First-principles data

According to MACE-MPA-0 (machine-learned potential), Ti3Mo3Al4 [Amm2] (+3.38% shear strain between [001] and [100]) has a strain energy per atom of 5.204 meV/atom and a σ_shear of 3.106 GPa. At the PBE+D3(BJ) level, ZnBeSeTe [Pmm2] (+2.4% biaxial strain in the (100) plane) shows a strain energy per atom of 5.041 meV/atom and an average in-plane stress (σxx + σyy)/2 (tensile > 0) of 1.491 GPa. According to DFT-PBE, the Mg-V-Ru compound MgV4Ru [I4/mcm] has a ΔEf of 0.44 eV per atom. According to DFT-PBE, the K-Fe-Co compound K2Fe2Co [Cmce] has a cell parameter a of 4.899 Å, a length of lattice vector b of 12.85 Å and a lattice constant c of 7.778 Å. At the PET-OMat-S (machine-learned potential) level, a 2D form of NbSSe (remark: without LO-TO splitting) shows a top zone-centre optical mode of 351 1/cm. According to GW (G0W0@PBEsol), BaTiO3 [Amm2] (-2.4% biaxial strain in the (100) plane) has a calculated direct band gap of 4.047 eV. Experimentally, unstrained BaTiO3 (P4mm) has a smallest direct gap of 3.05 eV (298 K, optical absorption). According to DFT-PBEsol, Ge3Si [P63mc] (-2.4% biaxial strain in the (0001) plane) has a lowest zone-centre optic mode frequency (negative when imaginary) of 49.07 1/cm. At the DFT-PBEsol level, tantala [C2/m] shows a cell parameter a of 8.560 Å, a length of lattice vector b of 6.725 Å, a lattice constant c of 5.796 Å, a ρ of 5.847 g cm⁻³, an average distance from each atom to its closest neighbor of 1.878 Å and a cell angle beta (conventional cell) of 131.2 deg. In the lab, Ta2O5 (α, tetragonal) shows a density of 8.53 g/cm³ (X-ray). At the PET-OMAD-S (machine-learned potential) level, rock-salt SnSb [Fm-3m] (+3% biaxial strain in the (001) plane) shows a strain energy per atom of 19.23 meV/atom and an average in-plane stress (σxx + σyy)/2 (tensile > 0) of 3.395 GPa. According to PET-MAD-S 1.6 (machine-learned potential), lithia [Fm-3m] (+1% biaxial strain in the (111) plane) (remark: without LO-TO splitting) has a top zone-centre optical mode of 555 1/cm. In experiments on unstrained Li2O (antifluorite, Fm-3m), the highest zone-centre phonon is 520 cm⁻¹ (powder, Raman spectroscopy). At the DFT-PBE level, silver tin antimonide (Ag6SnSb) [Pmm2] shows a ρ of 9.382 g cm⁻³, an average distance from each atom to its closest neighbor of 2.981 Å, a cell parameter a of 4.853 Å, a length of lattice vector b of 6.093 Å, a lattice constant c of 5.314 Å and an average of the 12 shortest interatomic distances from the Ag site of 3.026 Å. At the DFT-PBEsol level, chromium mononitride [P6_3/mmc] shows a DOS near EF (about ±0.2 eV) of 0.711 states/eV per atom. According to DFT-PBE, the Fe-Co-Ni compound Fe4Co3Ni [P4/mmm] (+1% uniaxial strain along [110]) has a DOS near EF (about ±0.2 eV) of 1.002 states/eV per atom, a spin polarization around the Fermi energy of -70.97 %, a highest spin magnetic moment among all atomic sites of 2.822 μ_B, a strain energy per atom of 0.158 meV/atom and a σ (uniaxial, tension positive) of 0.495 GPa. According to PET-MAD-S 1.6 (machine-learned potential), indium gallium aluminum arsenide (In2GaAl3As6) [Cm] has an average volume per atom of 24.7 Å3/atom. According to DFT-r2SCAN, Al3P2Sb [P3m1] has a C33 of 155.2 GPa, a C44 of 37.41 GPa, a VRH Poisson's ratio of 0.258, an empirical Vickers hardness estimate of 6.555 GPa, an aggregate compressional wave velocity VP of 6.501 km/s and a speed of sound (shear waves, polycrystal) of 3.712 km/s. At the DFT-PBEsol level, hafnium zirconium titanium sulfide (HfZrTi2S8) [Pmm2] shows a ΔEf of -1.35 eV per atom. According to PET-OMat-S (machine-learned potential), gallium yttrium nitride (GaYN2) [P-6m2] has a Voigt–Reuss–Hill shear modulus of 44.33 GPa, an aggregate Young's modulus Y (VRH) of 119.2 GPa, a C11 of 171.2 GPa, a C12 of 136.8 GPa, a C13 of 76.83 GPa and a C33 of 222.3 GPa. According to DFT-r2SCAN, orthorhombic tridymite (silicon dioxide) [C222_1] (+2% uniaxial strain along [001], other dimensions held) has a calculated bandgap of 6.06 eV. When unstrained SiO2 (quartz, P3121) is measured, the band gap is 9.0 eV (approximate). At the DFT-PBE level, yttrium gallium nitride (YGa3N4) [Cmmm] shows a total density of states (TDOS) at EF of 0.054 states/eV per atom. At the revPBE level, Cs2ClBr [R-3m] shows a calculated bandgap of 4.72 eV. According to DFT-PBEsol, Hg2STe [R-3m] has a ρ of 9.846 g cm⁻³, an average distance from each atom to its closest neighbor of 2.823 Å, a cell parameter a of 4.018 Å, a lattice constant c of 20.29 Å and a shortest interatomic distance involving Hg of 2.772 Å. At the DFT-PBEsol level, titanium tungsten oxide (TiWO5) [I4mm] shows an average volume per atom of 17.2 Å3/atom. According to DFT (LDA), vanadium tin sulfide (VSn2S6) [P-3m1] (remark: doubtful: it includes the strain energy of another functional's geometry) has a ΔEf of -0.59 eV per atom. According to DFT-PBEsol, lanthanum titanium oxide (La2TiO5) [Pnma] has an effective mass of electrons of 2.07 m_0.